{"formula": "trigonal Cs3Sb2Br9", "sg": "P-3m1", "case": "+2% uniaxial strain along [1-100], other dimensions held", "xc": "PBE", "remark": "doubtful", "shortest distance from Cs to its first shell of neighbours [Å]": 4.041}
{"formula": "orthorhombic Ti3MoN2", "sg": "Imm2", "xc": "r2SCAN", "density of states within about 0.2 eV of the Fermi level [states/eV per atom]": 0.650}
{"formula": "α-NiS", "sg": "P63/mmc", "case": "+2.4% biaxial strain in the (0001) plane, other dimensions held", "xc": "LDA", "remark": "without LO-TO splitting", "top optical phonon [cm-1]": 286, "lab value": "unstrained NiS (R3m): highest zone-centre phonon 370 cm⁻¹ (Raman)"}
{"formula": "orthorhombic MnCo2NiAl4", "sg": "Cmmm", "xc": "SevenNet-l3i5 (machine-learned potential)", "volume [Å³/atom]": 12}
{"formula": "bcc Ta", "case": "at 6 GPa", "xc": "r2SCAN", "density of states within about 0.2 eV of the Fermi level [states/eV per atom]": 1.226, "mean Fermi velocity [10⁵ m/s]": 6.340}
{"formula": "ZrSSe", "case": "sheet, +1% biaxial strain in its plane", "xc": "GFN1-xTB (tight binding)", "hole mass (harmonic mean over directions) [m_e]": 0.508, "energy relative to the unstrained cell [meV/atom]": 1.692, "mean in-plane stress, positive in tension [N/m]": 0.626}
{"formula": "Hf2ZrS6", "sg": "P-3m1", "case": "-0.75% uniaxial strain along [1-100]", "xc": "r2SCAN+D3(BJ)", "lowest optical phonon at the zone centre (negative if imaginary) [cm⁻¹]": 20.47, "mean electronic relative permittivity": 7.771, "long-wavelength refractive index (mean over directions)": 2.788}
{"formula": "monoclinic ordered Zr0.5Ti0.5Nb2N3", "sg": "C2", "case": "-0.8% biaxial strain in the (001) plane", "xc": "PET-OMAD-S (machine-learned potential)", "energy relative to the unstrained cell [meV/atom]": 1.625, "mean in-plane stress, positive in tension [GPa]": -3.120}
{"formula": "hexagonal WGe", "sg": "P-6m2", "xc": "AM05", "remark": "without LO-TO splitting", "top optical phonon [cm-1]": 280}
{"formula": "monoclinic SiC", "sg": "Cm", "case": "+0.8% uniaxial strain along [010]", "xc": "PBEsol", "longest distance from Si to its first shell of neighbours [Å]": 1.944, "mean transverse strain [%]": -0.177}
{"formula": "trigonal WSiC2", "sg": "P3m1", "case": "+1% biaxial strain in the (0001) plane", "xc": "LDA", "remark": "doubtful: the average over energy may be far from the value at the Fermi level itself, and can even change the other way", "density of states within about 0.2 eV of the Fermi level [states/eV per atom]": 0.362}
{"formula": "PtNi2", "sg": "Immm", "case": "-1% uniaxial strain along [100]", "xc": "optB86b-vdW", "net moment [μB/atom]": 0.5}
{"formula": "tetragonal ordered Zr0.5Ti0.5O2", "sg": "I-4m2", "case": "-0.8% biaxial strain in the (001) plane", "xc": "HSE06", "computed smallest direct gap [eV]": 3.964, "lab value": "unstrained Zr0.5Ti0.5O2 (alloy, Pbcn): band gap 3.65 eV (diffuse reflectance at room temperature)"}
{"formula": "monoclinic ordered Cd0.5Hg0.5S0.875Se0.125", "sg": "Pm", "case": "+1% biaxial strain in the (001) plane", "xc": "HSE06", "computed smallest direct gap [eV]": 1.103}
{"formula": "BiSbSeTe2", "case": "nanosheet", "xc": "LDA", "ionization energy [eV]": 5.3}
{"formula": "Fe6CoNi5", "sg": "P4/mmm", "xc": "MACE-MPA-0 (machine-learned potential)", "bulk modulus [GPa]": 168}
{"formula": "rhombohedral Hf5Al2C3", "sg": "R-3m", "case": "-3.6% biaxial strain in the (0001) plane", "xc": "PBE", "lattice constant a [Å]": 3.166, "lattice constant c [Å]": 52.09, "density [g/cm³]": 10.83, "mean distance to the nearest neighbour [Å]": 2.379, "shortest distance from C to its first shell of neighbours [Å]": 2.196, "longest distance from C to its first shell of neighbours [Å]": 2.306}
{"formula": "trigonal ordered Ga0.5Al0.5N", "sg": "P3m1", "case": "+1% uniaxial strain along [0001]", "xc": "PBEsol", "volume [Å³/atom]": 11}
{"formula": "orthorhombic ordered AlSeCl0.5Br0.5", "sg": "Pmm2", "case": "+1.2% biaxial strain in the (001) plane", "xc": "PBE+D3(BJ)", "volume [Å³/atom]": 23}
{"formula": "tetragonal GeO", "sg": "P4/nmm", "case": "at 1 GPa", "xc": "rev-vdW-DF2", "remark": "without LO-TO splitting", "top optical phonon [cm-1]": 481}
{"formula": "HfZrSe4", "case": "sheet, +1.6% biaxial strain in its plane", "xc": "PBEsol", "ionization energy [eV]": 5.7}
{"formula": "monoclinic Si4CSn3", "sg": "Pm", "case": "+0.8% uniaxial strain along [100]", "xc": "PBEsol", "density of states within about 0.2 eV of the Fermi level [states/eV per atom]": 0.210, "energy relative to the unstrained cell [meV/atom]": 0.278, "uniaxial stress, positive in tension [GPa]": 0.521}
{"formula": "orthorhombic AuCuSn2", "sg": "Imm2", "case": "+3% biaxial strain in the (100) plane, other dimensions held", "xc": "PET-MAD-S 1.6 (machine-learned potential)", "energy relative to the unstrained cell [meV/atom]": 19.56, "mean in-plane stress, positive in tension [GPa]": 4.662}
{"formula": "monoclinic ordered Al0.5Ga0.5P0.75As0.25", "sg": "Pm", "case": "at 0.5 GPa", "xc": "PBEsol", "lattice constant a [Å]": 6.382, "lattice constant b [Å]": 3.877, "lattice constant c [Å]": 6.710, "density [g/cm³]": 3.612, "mean distance to the nearest neighbour [Å]": 2.367, "shortest distance from Ga to its first shell of neighbours [Å]": 2.360}
{"formula": "Y3ZrFe14B6", "sg": "P6/mmm", "xc": "PBE", "lattice constant a [Å]": 4.999, "lattice constant c [Å]": 13.20}
{"formula": "antifluorite Mg2Si", "xc": "PBEsol", "energy of formation [eV/atom]": -0.2, "lab value": "formation enthalpy -63.59 kJ/mol (cubic)"}
{"formula": "orthorhombic Ni3GeSi", "sg": "Cmcm", "case": "+1.5% shear strain between [001] and [100]", "xc": "LDA", "density of states within about 0.2 eV of the Fermi level [states/eV per atom]": 0.402}
{"formula": "rhombohedral ordered Cd0.875Zn0.125S0.5Te0.5", "sg": "R3m", "xc": "Stillinger-Weber (force field)", "volume [Å³/atom]": 28}
{"formula": "rhombohedral BaTiO2", "sg": "R3m", "xc": "SevenNet-0 (machine-learned potential)", "volume [Å³/atom]": 19}
{"formula": "cubic Co3RhAl4", "sg": "Im-3m", "case": "-1.5% biaxial strain in the (110) plane", "xc": "PBE", "computed band gap [eV]": 0.0}
{"formula": "rhombohedral TiTaNb2Ni8", "sg": "R3m", "xc": "r2SCAN+rVV10", "density of states within about 0.4 eV of the Fermi level [states/eV per atom]": 1.255}
{"formula": "trigonal Hg3SeTe2", "sg": "P3m1", "case": "-3.6% uniaxial strain along [0001]", "xc": "LDA", "volume [Å³/atom]": 32}